Calculated properties

Q: What does HSE06 give for MgZnPBr in Pna21?
A: The calculated energy gap is 3.65 eV.

Q: What does r2SCAN+rVV10 give for the (112) surface of BaW4N5 in P4/mmm?
A: The E_surf is 1.78 J/m2.

Q: What does r2SCAN give for a hcp Re(0001) slab?
A: The work function Φ is 4.98 eV.
Experimentally, it has a work function of 5.15 eV ((0001) face).

Task: estimate the r2SCAN+rVV10 result for Ni2Cu2Zn3Ge in P4/mmm, tetragonal.
Answer: B0 155 GPa